UCu2P2 in P-3m1
functional: r²SCAN
largest local moment: 1.98 Bohr magnetons
saturation magnetic polarisation Js: 0.00 T
magnitude of the spin polarisation P at the Fermi energy: 0.00 %
ferromagnetic stabilization energy relative to the lowest competing magnetic order: -13.3 meV per magnetic atom
lab value: ordered moment 2 μB (for U)

dithallium trisulfide (Tl2S3) in Cc
functional: HSE
theoretical smallest direct gap: 1.79 eV

bilayer ruthenate Ca3Ru2O7, j: 0.31, double counting: following, bands: r2scan, kelvin: 600
functional: r²SCAN+DMFT at 600 K with J = 0.31 eV
relative DMFT spectral weight of the magnetic ions at the poorer gap edge (taken as 0 for no gap or a gap set by a wide band): 0.00 %

TaIr2Zn(112) surface in I4/mmm
functional: r²SCAN
surface energy γ: 2.27 J/m2

BaGe2 in Pnma
functional: r²SCAN
E_f: -0.63 eV atom⁻¹

β-tellurium(I) iodide
functional: r²SCAN
electronic part of the relative permittivity at the r²SCAN level: 11.67
lab value: TeI (α, P-1): electronic permittivity 12

Ca2MoO4 in Pbca
functional: r²SCAN
largest local moment: 0.93 Bohr magnetons
saturation magnetic polarisation Js: 0.00 T
ferromagnetic stabilization energy relative to the lowest competing magnetic order: -16 meV per magnetic atom

triarsenic acid (H5As3O10) in P-1, (101) slab
functional: r²SCAN+rVV10
surface energy γ: 0.55 J/m2